r²SCAN+rVV10 run on stannite Ag₂CoSnS₄ finished: net magnetic moment μ = 0.00 μB per atom
WC run on Mo₃Co₂Ni in P6̄m2, keeping the Mo₃Ru₂Ni lattice (remark: doubtful) finished: net magnetic moment μ = 0.20 μB per atom
BEEF-vdW run on MnIr₂ in Cmmm, +2.4% uniaxial strain parallel to [010] finished: net magnetic moment μ = 0.85 μB per atom
r2SCAN run on FeCo₃B₂ in Fmm2 finished: net magnetic moment μ = 1.10 μB per atom
r²SCAN+rVV10 run on CuV₂O₆ in P1̄, -1% uniaxial strain parallel to [001] finished: net magnetic moment μ = 0.11 μB per atom
SCAN+rVV10 run on Ti₃In₂ in R3̄m finished: net magnetic moment μ = 0.49 μB per atom
PBEsol+SOC run on Cs₄IrO₄ in C2/m finished: net magnetic moment μ = 0.29 μB per atom
PBEsol run on VRuPtAu in Pmmm finished: net magnetic moment μ = 0.12 μB per atom
BEEF-vdW run on L10 CoPt, +2.4% strain along the [110] axis, no transverse cell relaxation finished: net magnetic moment μ = 1.17 μB per atom [measured: unstrained CoPt (P4/mmm): net moment = 1.2 μB/atom]
PBEsol+SOC run on Ni4LiCu in P2/m finished: net magnetic moment μ = 0.26 μB per atom
PBEsol+SOC run on Mn₂CoGa in F4̄3m, +2.4% biaxial strain parallel to (111) finished: net magnetic moment μ = 1.88 μB per atom [measured: Mn2CoGa (F-43m): net moment = 0.512 μB/atom (at 2 K, by magnetometry, on a single crystal)]
PBEsol run on La₆IrO₁₂ in R3̄, +2.4% uniaxial strain parallel to [0001] finished: net magnetic moment μ = 0.16 μB per atom
r²SCAN+rVV10 run on Na₂MoBr₆ in R3̄, -3% uniaxial strain parallel to [112̄0] finished: net magnetic moment μ = 0.22 μB per atom
r²SCAN+rVV10 run on PtPdNi₄ in F4̄3m finished: net magnetic moment μ = 0.57 μB per atom
PBEsol+SOC run on Ti₂CoSi in F4̄3m finished: net magnetic moment μ = 0.75 μB per atom
LDA run on Mg₂MnI₆ in C2/m, keeping the Mg₂CaI₆ lattice finished: net magnetic moment μ = 0.56 μB per atom
PBEsol run on MnPt₈ in I4/mmm, shear strain of +2.25% between the [100] and [001] directions finished: net magnetic moment μ = 0.50 μB per atom
PBEsol+SOC run on CrAu₄ in C2/m, +1.5% biaxial strain parallel to (001) finished: net magnetic moment μ = 0.00 μB per atom
HSE06 run on Co2AlGe in P4/mmm finished: net magnetic moment μ = 0.40 μB per atom
PBEsol run on rhombohedral La₂MnNiO₆ finished: net magnetic moment μ = 0.50 μB per atom [measured: La2MnNiO6 (cation-ordered double perovskite, P21/c): saturation moment per atom = 0.45 μB (powder, 5 K, magnetometry)]
PBEsol run on MnPd₂Pb in Fm3̄m, +1.2% biaxial strain parallel to (001) finished: net magnetic moment μ = 1.04 μB per atom
TASK run on TiHf4 in R-3m finished: net magnetic moment μ = 0.87 μB per atom
r²SCAN+rVV10 run on RuNiGaSi in Pmmm, keeping the RuNiGaAl lattice finished: net magnetic moment μ = 0.00 μB per atom
HSEsol run on Fe₃CoB₂ in Fmm2 finished: net magnetic moment μ = 1.60 μB per atom